Simulation summary

| formula | space group | system | theory | remark | result | experiment |
|---|---|---|---|---|---|---|
| MoTi2TaCN3 | P3m1, #156 | at the lattice parameters of TaMoW2CN3 | r²SCAN | - | magnetization M 0.22 μB/atom | - |
| FeSbO4 | Cmmm, #65 | +2.4% axial strain in the [010] direction | r²SCAN | - | maximum distance from Sb to its first-shell neighbors 2.013 Å; average transverse strain -0.318 % | - |
| V3GeSe8 | - | isolated sheet, under an in-plane biaxial strain of +4.8% | LDA | - | DOS near EF (about ±0.2 eV) 0.671 states/eV per atom; spin polarization near the Fermi level 17.58 %; maximum local spin moment 0.603 μB | - |
| ZnGeN2 | P-6m2 | at 0.5 GPa | vdW-DF-cx | - | atomic volume 12.5 Å³ per atom | ZnGeN2 (Pna21) at ambient pressure: volume = 11.40 Å³/atom (diffraction) |
| MgPbSe2 | R3m | - | PBEsol | - | formation energy per atom -0.71 eV/atom | - |
| Hf2S3Se | P3m1, #156 | (0001) biaxial strain, ε = +3% | PBE+D3(BJ) | - | a-axis length 3.741 Å; c 11.51 Å; ρ_calc 6.335 g/cm^3; average nearest-neighbor distance ⟨dNN⟩ 2.585 Å; shortest bond length from S to its first coordination sphere 2.556 Å; maximum distance from S to its first-shell neighbors 2.571 Å | - |
| Ag2Sc | P6/mmm, #191 | under an applied pressure of 3 GPa | r²SCAN | - | DOS near EF (about ±0.2 eV) 0.844 states/eV per atom; average Fermi velocity 4.309 10⁵ m/s | - |
| ZrTiBa2O6 | P4/mmm, #123 | - | PBEsol | doubtful | direction-averaged hole mass mh (harmonic mean) 1.276 m_0 | - |
| Li3K3PAs | R3m, #160 | - | GW (G0W0@PBE) | - | calculated direct gap Eg,dir 1.962 eV | - |
| BiCuOTe | P4/nmm, #129 | (001) biaxial strain, ε = -1% | PET-OMat-S (machine-learned potential) | - | strain energy per atom 1.705 meV per atom; average in-plane stress (tensile positive) -1.438 GPa | - |
| RhSr2O2S2 | I4/mmm, #139 | - | PBE | doubtful: it includes the strain energy of another functional's geometry | formation energy per atom -1.54 eV/atom | - |
| L10 PdCo | - | - | AM05 | - | DOS near EF (about ±0.2 eV) 1.250 states/eV per atom; average Fermi velocity 3.203 10⁵ m/s; spin polarization near the Fermi level -76.74 %; maximum local spin moment 1.869 μB | PdCo (phase not stated): ordered moment = 2 μB (for Co, neutron diffraction) |
| ZrSnS3Te | P3m1 | -1% biaxial strain in the (0001) plane | LDA | - | DOS near EF (about ±0.4 eV) 0.258 states/eV per atom; strain energy per atom 1.664 meV per atom; average in-plane stress (tensile positive) -1.090 GPa | - |
| HgPbSe2 | - | isolated sheet | r²SCAN | without LO-TO splitting | highest-frequency Γ mode without LO–TO splitting 164 cm⁻¹ | - |
| ZnMgGe2O6 | R3, #146 | -0.8% axial strain in the [0001] direction | rigid-ion Morse (force field) | - | strain energy per atom 0.529 meV per atom; σ_uniaxial (tensile > 0) -2.200 GPa | - |
| HfSnO4 | Cmmm, #65 | - | LDA | - | wavenumber of the lowest-lying optical phonon at the Brillouin zone centre (negative if imaginary) 117.7 cm⁻¹ | - |